DFT results

crystal, space group, case, theory, remark, calculated lowest direct bandgap [eV], experiment
α-quartz SiO2, P3221, (0001)-plane biaxial strain: -1%, HSE06@PBE, -, 8.139, "unstrained SiO2 (P42/mnm): optical gap = 8.75 eV (single crystal, 290 K, optical absorption threshold)"
rosiaite (PbSb2O6), -, (11-20)-plane biaxial strain: +0.5%, r2SCAN0, -, 4.693, -
Bi2Ba2O2Se3, C2/m, +0.75% [010] uniaxial strain, GGA-PBEsol, -, 1.304, -
indium gallium aluminum antimonide InGaAl2Sb4, P-4m2, -2% [110] uniaxial strain, HSE06@PBE, -, 0.880, -
ZnPbO3, C2/m, -, revTPSS, doubtful: the gap is so narrow that the bands may be crossed or inverted, 0.185, -
cubic TiSrO3, Pm-3m, -, AM05, -, 2.179, smallest direct gap = 3.75 eV (cubic perovskite)
lithium carbide LiC, Immm, (001)-plane biaxial strain: -2.4%, PBE+D3, -, 3.291, -
H4MgZnO4, C2/m, -, PBE+D3(BJ), -, 3.364, -